crystal	symmetry	case	theory	remark	result	experiment
TlPtBiO6	P312	+1.6% biaxial strain in the (10-10) plane, other dimensions held	r2SCAN	-	average nearest-neighbor distance ⟨d<sub>NN</sub>⟩ 2.060 Å; shortest center-to-vertex distance in the Bi coordination polyhedron 2.144 Å; longest Bi–neighbour distance in the first coordination sphere 2.154 Å	-
Ta<sub>3</sub>Ti<sub>3</sub>Ir<sub>2</sub>	R32	at the lattice parameters of Zr<sub>3</sub>Ti<sub>3</sub>Ir<sub>2</sub>	r2SCAN	-	average nearest-neighbor distance ⟨d<sub>NN</sub>⟩ 2.670 Å; mean bond length between the Ta site and its 14 nearest neighbours 3.035 Å	-
orthorhombic TiSnTe₄	Cmc2₁	on the lattice of HfSnTe4	r2SCAN+rVV10	-	average nearest-neighbor distance ⟨d<sub>NN</sub>⟩ 2.816 Å; mean bond length between the Ti site and its 8 nearest neighbours 2.945 Å	-
Hf<sub>2</sub>TiIrO<sub>8</sub>	C2/m	(001)-plane biaxial strain: -4.5%, cell clamped out of plane	r2SCAN	-	average nearest-neighbor distance ⟨d<sub>NN</sub>⟩ 1.941 Å; shortest center-to-vertex distance in the Ir coordination polyhedron 1.931 Å; longest Ir–neighbour distance in the first coordination sphere 2.001 Å	-
BaGe<sub>2</sub>	P-3m1	at the lattice parameters of BaSi<sub>2</sub>	r2SCAN	-	average nearest-neighbor distance ⟨d<sub>NN</sub>⟩ 2.754 Å; mean bond length between the Ge site and its 3 nearest neighbours 2.516 Å	-
PdTe2	P-3m1	+0.75% shear strain between [0001] and [1-100]	r2SCAN	-	average nearest-neighbor distance ⟨d<sub>NN</sub>⟩ 2.715 Å; shortest center-to-vertex distance in the Te coordination polyhedron 2.715 Å; longest Te–neighbour distance in the first coordination sphere 2.721 Å	-
RbO3I	R3m	-	r2SCAN	doubtful	average nearest-neighbor distance ⟨d<sub>NN</sub>⟩ 2.070 Å; c-axis length 7.873 Å	c = 7.854 Å
HfZrSn2S8	P2/m	+6.75% shear strain between [100] and [010]	HSE06+D3	-	average nearest-neighbor distance ⟨d<sub>NN</sub>⟩ 2.503 Å; shortest center-to-vertex distance in the S coordination polyhedron 2.489 Å; longest S–neighbour distance in the first coordination sphere 2.606 Å	-
BiTl<sub>2</sub>FeO<sub>6</sub>	P1	UUD spin structure	PBEsol	-	average nearest-neighbor distance ⟨d<sub>NN</sub>⟩ 2.096 Å	-
Nb<sub>2</sub>MoO<sub>8</sub>	Cmm2	ε_[010] = -3.6%, uniaxial	HSE06	doubtful: two programs disagree under PBEsol	average nearest-neighbor distance ⟨d<sub>NN</sub>⟩ 1.817 Å; shortest center-to-vertex distance in the Nb coordination polyhedron 1.762 Å; longest Nb–neighbour distance in the first coordination sphere 2.236 Å	-
Ga<sub>2</sub>AlAs<sub>3</sub>	I-4m2	(001)-plane biaxial strain: +2.4%, cell clamped out of plane	r2SCAN	-	average nearest-neighbor distance ⟨d<sub>NN</sub>⟩ 2.493 Å; shortest center-to-vertex distance in the Al coordination polyhedron 2.491 Å; longest Al–neighbour distance in the first coordination sphere 2.491 Å	-
Ta<sub>4</sub>TiCrFe<sub>2</sub>	P4/mmm	at the lattice parameters of Ta<sub>4</sub>TiNbFe<sub>2</sub>	PBEsol	-	average nearest-neighbor distance ⟨d<sub>NN</sub>⟩ 2.692 Å; mean bond length between the Cr site and its 14 nearest neighbours 2.854 Å	-